Q: What does DFT (r2SCAN) give for the (100) surface of Pt2GeSi (Pmn21) (7.3 Å film)?
A: The work function is 4.86 eV.

Q: What does DFT-LDA give for CaMn2PAs (11-20) (No. 156) (3.7 Å thick)?
A: The work function is 4.04 eV.

Q: What does revPBE give for the (001) surface of TiVSi4 (P2/c) (4.1 Å film)?
A: The work function is 3.58 eV.

Task: estimate the DFT (PBEsol) result for Tl2NiSnTe4 (100) (No. 121) (8.4 Å thick).
Answer: work function 4.73 eV

Task: estimate the DFT (PBEsol) result for PtCuAl3 (11-20) (No. 156) (8.4 Å thick).
Answer: work function 4.72 eV

Q: What does DFT-LDA give for S substituting for Se (next to 1 Hf and 2 Ta) in a sheet of HfTaPtSe6 (1 in 18)?
A: The work function is 4.84 eV.

Q: What does DFT (PBEsol) give for ZrWN2 (11-20) (No. 187) (5.5 Å thick)?
A: The work function is 3.20 eV.

Task: estimate the DFT (PBE) result for the (10-10) surface of AlCu (R-3m) (4.0 Å film).
Answer: work function 4.44 eV

Task: estimate the revPBE result for the point defect Sb_Ta in a sheet of TaSe2 (tantalum(IV) selenide) (8.33% Sb doping).
Answer: work function 5.34 eV

Q: What does TPSS give for the (110) face of NbP (niobium monophosphide) (No. 109) (4.7 Å thick)?
A: The work function is 4.57 eV.

Task: estimate the DFT (PBE) result for NiAgCu4 (010) (No. 8) (5.5 Å thick).
Answer: work function 4.61 eV

Task: estimate the DFT (r2SCAN) result for the (001) face of YB12 (yttrium dodecaboride) (No. 225) (11.2 Å thick).
Answer: work function 5.39 eV
Experimentally, YB12 (Fm-3m) has a work function of 4.6 eV.

Q: What does rev-vdW-DF2 give for Mo3Ag2 (100) (No. 12) (13.6 Å thick)?
A: The work function is 4.39 eV.

Q: What does vdW-DF-cx give for Al4P2S3 (11-20) (No. 187) (7.5 Å thick)?
A: The work function is 5.37 eV.

Q: What does PW91 give for CoAgCu (110) (No. 107) (7.4 Å thick)?
A: The work function is 4.26 eV.

Task: estimate the RPBE result for an ultrathin sheet of TiSn2Se6.
Answer: work function 5.63 eV

Q: What does DFT (PBEsol) give for a (110)-cut slab of IrCoAl2 (~8 Å thick, outermost Al replaced by Pt)?
A: The work function is 5.59 eV.

Q: What does DFT (PBE) give for the (100) surface of Nb2CN (C2/m) (13.4 Å film)?
A: The work function is 3.46 eV.

Q: What does DFT (PBE) give for Pd2Pt4Ge3 (010) (No. 38) (11.5 Å thick)?
A: The work function is 4.79 eV.

Task: estimate the DFT-LDA result for Sn4As3 (10-11) (No. 166) (3.6 Å thick).
Answer: work function 4.63 eV

Q: What does DFT-LDA give for an ultrathin sheet of CdI2-type iron diiodide (2-layer)?
A: The work function is 5.22 eV.

Q: What does DFT (PBE) give for the point defect P_Se (next to 3 Bi and 3 Sb) in a sheet of GeBiSbSe4 (1 out of 16) (remark: doubtful)?
A: The work function is 5.44 eV.

Task: estimate the DFT-LDA result for the (100) surface of NbMoAs2 (Imm2) (8.3 Å film).
Answer: work function 4.61 eV

Q: What does DFT (PBE) give for a (110) film of NiFe (about 10 Å thick)?
A: The work function is 4.64 eV.

Q: What does PBE+D3(BJ) give for CuZnAl4 (100) (No. 97) (12.2 Å thick)?
A: The work function is 4.32 eV.

Q: What does DFT (PBE) give for the (110) surface of B2 CoFe (Pm-3m) (6.0 Å film)?
A: The work function is 4.87 eV.

Task: estimate the rev-vdW-DF2 result for a neutral Se vacancy in a sheet of HfSSe (36-atom cell).
Answer: work function 4.97 eV

Q: What does DFT (PBEsol) give for bcc gold (110) (6.9 Å thick)?
A: The work function is 5.32 eV.
Experimentally, Au (fcc, Fm-3m) has a work function of 5.2 eV (single crystal, (110) face).

Q: What does DFT-LDA give for the (100) surface of FeCoNi (Imm2) (3.6 Å film)?
A: The work function is 4.75 eV.

Task: estimate the DFT (PBEsol) result for the (010) surface of HfMoSi (Pnma) (3.5 Å film).
Answer: work function 3.99 eV

Task: estimate the DFT-LDA result for the (100) face of NaFeAs (sodium iron arsenide) (No. 129) (9.8 Å thick) (remark: doubtful).
Answer: work function 3.66 eV
Experiment gives NaFeAs (P4/nmm) a work function of 2.45 eV (on the (001) face, by laser photoemission, on a cleaved crystal).

Q: What does DFT (r2SCAN) give for Rb2Pd3Se4 (010) (No. 70) (8.5 Å thick)?
A: The work function is 4.48 eV.